Calculated properties

Within DFT (PBEsol), SrNi2Ir3 in P6/mmm is found to have a shear modulus μ of 89 GPa and a Young's modulus of 233 GPa. FeCo2Ni8 in C2/m (double counting: fixed, bands: r2scan, kelvin: 600) was studied in r2SCAN+DMFT at 600 K with a fixed double counting, where its resistivity change with the assumed scattering rate scaled by 0.1 equals 18 %, its paramagnetic-state power factor at 600 K from dynamical mean-field theory equals 4.7 μW/(cm K²) and its paramagnetic DMFT electronic thermal conductivity at 600 K equals 27.0 W/m-K. PdTi2Se4 in C2/m was studied in r2SCAN+rVV10, with independent particles, where its k_film(365 nm) equals 2.15 and its film refractive index at 365 nm equals 2.45. Within DFT (PBEsol), MgPdTe in F-43m (temperature: 300) is found to have a proportion of heat-carrying phonon scattering caused by 4-phonon interactions at 300 K (Peierls-Boltzmann equation, DFT-PBEsol) of 13.9 % and a Λ_50 (PBEsol phonon BTE, 300 K) of 37.6 nm. Within r2SCAN meta-GGA, half-Heusler ScRhTe is found to have a BTE-calculated LTC along the a axis at 300 K using r2SCAN of 13.13 W/m-K, a b-axis κ_l at T = 300 K obtained by solving the BTE with the r²SCAN functional of 13.13 W/m-K, a lattice thermal conductivity κ_L in the c direction at 300 K from the phonon BTE with the r2SCAN functional of 13.13 W/m-K, a mean free path above which phonons carry half of the heat at 300 K (Boltzmann transport, r²SCAN) of 47.2 nm, a κ_L (avg., isotopically pure, 300 K, r2SCAN-BTE) of 13.38 W/m-K and a proportion of heat-carrying phonon scattering due to four-phonon interactions in an r2SCAN BTE calculation at 300 K of 5.0 %. Within r2SCAN meta-GGA, YTa2N4 in Cmcm is found to have a cell volume per atom of 11.7 Å^3/atom. Bi2Ga4O9 in Pbam (start: r²SCAN) was studied in G0W0@r2SCAN, where its minimum direct gap from r²SCAN-based G₀W₀ equals 4.83 eV and its difference between the direct and fundamental band gaps (G0W0 from r2SCAN) equals 0.02 eV. Measurements on Bi2Ga4O9 (Pbam) find a band gap of 2.75 eV (powder). Within r2SCAN meta-GGA, MgTi3N4 in Cmmm is found to have a theoretical band gap of 0.00 eV.